crystal	symmetry	system	measured	functional	remark	volume [Å³/atom]
I-gold(I) bromide	-	under biaxial strain of +2% in the (110) plane	unstrained AuBr (I41/amd): volume = 27.85 Å³/atom (diffraction)	LDA	doubtful: it relaxed to a cell whose proportions differ from the given one's by over 8%	24
SnGeO2S2	Cmmm	at 8 GPa	-	PBE	-	15
orthorhombic FeCuLiO$_{2}$	Pnma, orthorhombic	-	-	PBE+U	-	11
monoclinic NbGaS$_{4}$	P2/m, monoclinic	under biaxial strain of -0.5% in the (100) plane	-	PBE+D3(BJ)	-	19
monoclinic Al$_{3}$YN$_{4}$	Cm, monoclinic	-	-	PET-MAD-S 1.6 (machine-learned potential)	-	12
orthorhombic AlInPSb	Pmm2, orthorhombic	-	-	PET-MAD-S 1.6 (machine-learned potential)	-	27
EuGeN2	P3m1	+1% biaxial strain in the (0001) plane	-	PET-OMat-S (machine-learned potential)	-	16
cubic Ni$_{2}$ReSi	Fm$\bar{3}$m, cubic	-	-	PBEsol	-	12
rhombohedral InAlPBi	R3m, rhombohedral	-	-	r2SCAN	-	29
B2 YZn	-	-	volume = 22.90 Å³/atom (diffraction)	PET-OMAD-S (machine-learned potential)	-	22
SrCaGaSbO6	I-4	-	-	r2SCAN	-	12
rhombohedral TiHfO$_{2}$	R$\bar{3}$m, rhombohedral	at 15 GPa	-	PBEsol	-	10
monoclinic LaCN	C2/m, monoclinic	-	-	MACE-MPA-0 (machine-learned potential)	-	17
trigonal MoSnSe$_{2}$S$_{2}$	P3m1, trigonal	-	-	PBE+D3(BJ)	-	21
trigonal Mo$_{3}$TiCN$_{3}$	P3m1, trigonal	under biaxial strain of -0.75% in the (11$\bar{2}$0) plane	-	SevenNet-0 (machine-learned potential)	-	10
rhombohedral RbAsF$_{6}$ (rubidium hexafluoroarsenate)	R$\bar{3}$, rhombohedral	-	-	PBEsol	-	17